Computed values

- CdSnO3 in Pnma: HSE06@PBE calculated VBM–CBM gap 2.46 eV [expt.: band gap 3.0 eV (powder)]
- trigonal AlIn2P3 in P3m1: PBE electron band mass 0.09 m₀
- Cs2Ge2Cl3Br3 in Cm, at 0.5 GPa: PET-OMat-S (machine-learned potential) volume per atom 34.8 Å^3/atom
- WSiC2 in P63mc, -1% biaxial strain in the (11-20) plane: PBE density of states within about 0.2 eV of the Fermi energy 0.451 states/eV per atom
- tetragonal Sn2Pt in I4/mmm, constrained to the PtBi2 lattice: PBE+D3(BJ) average nearest-neighbour interatomic distance 2.922 Å, mean distance between the tin site and the 4 closest atoms 2.922 Å
- calcite-type GaBO3, (10-10) plane strained biaxially by +2%: mBJ calculated minimum direct energy gap 6.046 eV
- HfTaSi2 in Pmmm: PBEsol density of states within about 0.2 eV of the Fermi energy 0.501 states/eV per atom, Fermi-surface average of vF 5.954 10⁵ m/s
- tetragonal Al4P3As in I-42m: LDA polycrystalline shear wave velocity 4.139 km s⁻¹, Debye temperature from elastic constants 500.2 K
- HfZrO4 in Pc, +3% biaxial strain in the (001) plane: PBE largest Zr–ligand distance in the first coordination shell 2.361 Å, ε⊥ (normal to the (001) plane) -2.402 %
- monoclinic TiHfS4 in P2/m, +2.25% [010]/[001] shear strain: PBE+D3(BJ) average nearest-neighbour interatomic distance 2.444 Å, minimum first-shell coordination distance d_min of S 2.430 Å, largest S–ligand distance in the first coordination shell 2.525 Å
- rhombohedral Zn5Mg2O7 in R3m: MACE-MPA-0+D3(BJ) (machine-learned potential) elastic tensor component C44 35.89 GPa, Voigt-Reuss-Hill Poisson ratio ν_VRH 0.358, longitudinal sound velocity vl (polycrystalline) 6.311 km s⁻¹, polycrystalline shear wave velocity 2.964 km s⁻¹, Debye temperature from elastic constants 432.8 K
- trigonal ZnCdO2 in P3m1, -2% [0001] uniaxial strain: PBEsol mean lateral strain ε_lat 0.860 %
- orthorhombic AlB3N3P in Imm2, at 4.5 GPa: HSE06@PBE calculated VBM–CBM gap 1.65 eV
- rhombohedral NbZrO4 in R-3m: PBEsol cell parameter a 3.554 Å, unit cell dimension c 17.22 Å, mass density 6.561 g/cm^3, average nearest-neighbour interatomic distance 2.145 Å, minimum first-shell coordination distance d_min of Nb 2.125 Å, largest Nb–ligand distance in the first coordination shell 2.155 Å
- TiSSe, ultrathin sheet, -2.4% in-plane biaxial strain: PBEsol density of states within about 0.2 eV of the Fermi energy 0.296 states/eV per atom
- cubic SiO2 in Fd-3m: optB88-vdW (remark: doubtful) harmonic average of the effective mass of holes over crystal directions 1.538 m₀